[PBEsol] antiperovskite La3InO (Pm-3m): density ρ = 7.231 g/cm³, mean distance to the closest neighbouring atom = 2.712 Å, a-axis length = 5.010 Å, average La-site bond length (2 nearest neighbors) = 2.505 Å [experiment: a = 5.072 Å (X-ray powder diffraction)]
[PET-OMat-S (machine-learned potential)] Ge₂ScGaTe₅ (P3m1) (remark: doubtful: it includes the strain energy of another functional's geometry): enthalpy of formation = -0.42 eV per atom
[HSEsol] cuprite Cu₂O, +1.5% [111] uniaxial strain: calculated electronic band gap = 2.02 eV [experiment: unstrained Cu2O (Pn-3m): band gap 2.2 eV (direct)]
[GW (G0W0@PBE)] GaAl₂Sb₃ (Imm2): calculated electronic band gap = 1.36 eV
[LDA (VWN)] Fe₂PtPd (Cmmm), external pressure of 8 GPa: calculated electronic band gap = 0.00 eV
[r2SCAN] cinnabar-type HgO (remark: doubtful: it includes the strain energy of another functional's geometry): enthalpy of formation = -0.38 eV per atom [experiment: formation enthalpy -90.5 kJ/mol, or -0.469 eV/atom (yellow, hexagonal)]
[PET-OMAD-S (machine-learned potential)] Zr₃Sn₃N₈ (P6̄): elastic stiffness constant C11 = 91.07 GPa, elastic stiffness constant C12 = 111.3 GPa, elastic stiffness constant C13 = 72.35 GPa, elastic stiffness constant C33 = 215.5 GPa, elastic stiffness constant C44 = 6.74 GPa
[PBE] MnPtNi (P3m1), cell parameters taken from MnFeNi: DOS within ~0.2 eV of E_F = 1.206 states/eV per atom, Fermi velocity averaged over the Fermi surface = 3.503 10⁵ m/s
[LDA] In₂GaAlO₆ (Cm): enthalpy of formation = -2.14 eV per atom
[PBEsol] cubic double perovskite Sr₂CaWO₆: density ρ = 5.861 g/cm³, mean distance to the closest neighbouring atom = 2.146 Å, a-axis length = 8.248 Å, minimum W–neighbor distance d_min = 1.916 Å
[PET-OMat-S (machine-learned potential)] Fe₅Pd₄Pt (P4/mmm): enthalpy of formation = -0.10 eV per atom
[PBE] VNbCN (R3m): atomic volume = 10.1 A^3/atom
[PBE] Ge₃Sn (P3̄m1): atomic volume = 26.9 A^3/atom
[PBEsol+D3(BJ)] GaAlO3 (Cm): electron effective mass m* = 0.31 m_0
[PBE0@PBE] W₂Mo₂Se₇Te (Pm), under biaxial strain of +2% in the (001) plane: calculated direct gap E_g,dir = 2.119 eV
[HSEsol] ScTaO₄ (P4̄m2), external pressure of 9 GPa: calculated electronic band gap = 3.99 eV
[GW (G0W0@PBE)] cubic perovskite SrTiO₃: calculated electronic band gap = 3.31 eV [experiment: band gap 3.2 eV (bulk)]
[PBEsol] TiO₂ (P4₂/nmc), external pressure of 4 GPa: atomic volume = 9.4 A^3/atom [experiment: TiO2 (P42/mnm) at ambient pressure: volume 10.41 Å³/atom (diffraction)]
[PBEsol] Rb₂SiF₆ (Fm3̄m): atomic volume = 16.5 A^3/atom
[GW (G0W0@LDA)] cubic BaZrO₃, cell parameters taken from SrZrO₃: calculated direct gap E_g,dir = 5.139 eV [experiment: unstrained BaZrO3 (cubic perovskite, Pm-3m): smallest direct gap 5.3 eV (Gamma-Gamma)]
[PBEsol] marshite (CuI): atomic volume = 26.2 A^3/atom [experiment: volume 29.08 Å³/atom (diffraction)]
[PBEsol] NiSi (Pmmn), under biaxial strain of +3.6% in the (010) plane: minimum optical phonon frequency ω_min at the Γ point (imaginary modes negative) = 180.4 cm^-1
[WC] VS2, sheet: calculated electronic band gap = 0.00 eV
[PBEsol] VTe2, sheet: mean in-plane stiffness (2D Young's modulus) = 49.78 N/m, maximum spin magnetic moment on a single atom = 0.882 Bohr magnetons
[PBE+U] TlS₂VO₈ (P1̄): maximum spin magnetic moment on a single atom = 1.900 Bohr magnetons
[LDA] Sn2SrCaHf4O12 (I4/mmm): atomic volume = 13.5 A^3/atom
[PBEsol] Pb₂HfTiO₆ (P4mm), under biaxial strain of +1% in the (001) plane (remark: doubtful): electron effective mass m* = 0.46 m_0
[LDA] Hf₂Ti₂NbN₅ (Cm): enthalpy of formation = -2.29 eV per atom
[revTPSS] GeSiO₄ (Ima2), external pressure of 3 GPa: atomic volume = 16.1 A^3/atom
[PW91] Ta₃NbS₁₀ (P4mm), external pressure of 1 GPa: calculated electronic band gap = 0.00 eV
[PBEsol] MgGeO₂ (Cmc2₁): enthalpy of formation = -1.81 eV per atom
[PBEsol+D3(BJ)] Cd₄MgSe₅ (I4̄m2): enthalpy of formation = -0.63 eV per atom